First-principles data

B2Co3Sm (space group P6/mmm), -2.4% uniaxial strain parallel to [0001]
functional: PBEsol
net magnetic moment: 0.8 μB/atom
observed: unstrained B2Co3Sm (P6/mmm): saturation moment per atom 0.0297 μB

CoMnNbPt (space group Pmmm)
functional: PET-OMat-S (machine-learned potential)
formation energy: -0.3 eV/atom

Cu5NiRu4 (space group P3m1)
functional: MACE-MPA-0 (machine-learned potential)
volume: 13 Å³/atom

Cs2NiRhS4 (space group P2/c), -2% uniaxial strain parallel to [010]
functional: r2SCAN
density of states within about 0.4 eV of the Fermi level: 0.291 states/eV per atom
spin polarisation near the Fermi level: 92.92 %
largest spin moment on one atom: 0.957 μB
energy relative to the unstrained cell: 2.849 meV/atom
uniaxial stress, positive in tension: -1.986 GPa

As3B7N2P2 (space group Cm)
functional: HSE06
density: 4.370 g/cm³
mean distance to the nearest neighbour: 1.810 Å
lattice constant a: 10.23 Å
lattice constant b: 3.122 Å
lattice constant c: 9.333 Å
β of the conventional cell: 95.42 °

Ge2Mn3Zn (space group P6/mmm)
functional: WC
net magnetic moment: 0.8 μB/atom

Ag2GeSiTe4 (space group Fmm2)
functional: PET-OMat-S (machine-learned potential)
remark: without LO-TO splitting
highest zone-center phonon frequency: 330 cm-1

CHf6O2 (space group P-31m)
functional: PBEsol
remark: without LO-TO splitting
highest zone-center phonon frequency: 597 cm-1

SnPtS2Te2 (space group P2/m)
functional: rev-vdW-DF2
volume: 25 Å³/atom

GaSiTa2 (space group P63/mmc)
functional: WC
density of states within about 0.2 eV of the Fermi level: 0.557 states/eV per atom

krypton difluoride (space group Fm-3m)
functional: optB88-vdW
remark: doubtful: it includes the strain energy of another functional's geometry
energy relative to the P42/mnm structure: 644.1 meV/atom

LaPd2Zn2 (space group I4/mmm)
functional: HSE06
formation energy: -0.8 eV/atom

Al6Cu3Ni (space group Amm2)
functional: HISS
theoretical band gap: 0.0 eV

AlCuNi2 (space group P4/mmm)
functional: HISS
bulk modulus: 181 GPa

BiO6OsSr2 (space group R-3)
functional: LDA
density of states within about 0.2 eV of the Fermi level: 0.355 states/eV per atom
spin polarisation near the Fermi level: -13.79 %
largest spin moment on one atom: 1.598 μB

CdCl8Cu4Hg (space group Amm2), in the unit cell of Cu4CdHgBr8
functional: r2SCAN
theoretical smallest direct gap: 0.350 eV

C10H8As3O6V (space group C2)
functional: r2SCAN+D3(BJ)
remark: doubtful
hole mass (harmonic mean over directions): 4.241 m_e

CdRu4Y6Zn (space group P4/mmm), -2.25% uniaxial deformation along [001], cell otherwise fixed
functional: r2SCAN
density of states within about 0.4 eV of the Fermi level: 0.594 states/eV per atom
uniaxial stress, positive in tension: -2.628 GPa

calcium tellurite (space group P21/c), in the unit cell of SrTeO3
functional: HSE06
theoretical band gap: 4.9 eV

FIPb, two-dimensional crystal
functional: PBEsol
lattice constant a: 4.135 Å
mean distance to the nearest neighbour: 2.801 Å
height between the outermost atoms: 6.133 Å
shortest distance from F to its first shell of neighbours: 2.535 Å
longest distance from F to its first shell of neighbours: 2.535 Å

β-gallium(II) sulfide (space group P63/mmc), shear strain of +4.5% between the [11-20] and [1-100] directions
functional: rev-vdW-DF2
theoretical band gap: 1.3 eV
observed: unstrained GaS (beta polytype, hexagonal, P63/mmc): band gap 2.59 eV (77 K)

ordered Sn0.125Si0.875 (space group I-42m), in the unit cell of GeSi7
functional: r2SCAN
lowest optical phonon at the zone centre (negative if imaginary): 105.9 cm⁻¹

silver gallium sulfide (space group R-3m)
functional: evGW0@r2SCAN
theoretical smallest direct gap: 2.558 eV
observed: AgGaS2 (I-42d): band gap 2.7 eV (300 K, thermal gap)

CmO2 (space group Fm-3m), -1% equibiaxial strain in (111)
functional: PBEsol+SOC
net magnetic moment: 1.9 μB/atom

CdPb4Te5 (space group I4/mmm), +2% equibiaxial strain in (001)
functional: PBEsol
volume: 33 Å³/atom

In3O7V (space group R3m)
functional: G0W0+BSE
binding energy of the lowest direct exciton: 0.831 eV
refractive index at 589 nm with excitons: 2.077

Au2Cr (space group Pnma), external pressure of 12 GPa
functional: PBEsol
volume: 15 Å³/atom

O4SnW (space group Pnna)
functional: r2SCAN
hole mass (harmonic mean over directions): 1.825 m_e

LaB4C4 (space group P-6m2)
functional: HSEsol
theoretical band gap: 0.0 eV

Ge7S5SeTe (space group R3m)
functional: MACE-MPA-0 (machine-learned potential)
elastic constant C44: 21.36 GPa
Poisson's ratio (Hill average): 0.307
longitudinal speed of sound in a polycrystal: 3.513 km/s
transverse speed of sound in a polycrystal: 1.853 km/s
elastic Debye temperature: 218.3 K

CaAg6Pb2 (space group P4/mmm)
functional: r2SCAN
density: 9.138 g/cm³
mean distance to the nearest neighbour: 2.956 Å
lattice constant a: 4.182 Å
lattice constant c: 11.45 Å
mean distance from the Pb site to its 5 nearest neighbours: 3.017 Å

Ag2HgSiS2Se2 (space group Fmm2)
functional: r2SCAN
hole mass (harmonic mean over directions): 0.682 m_e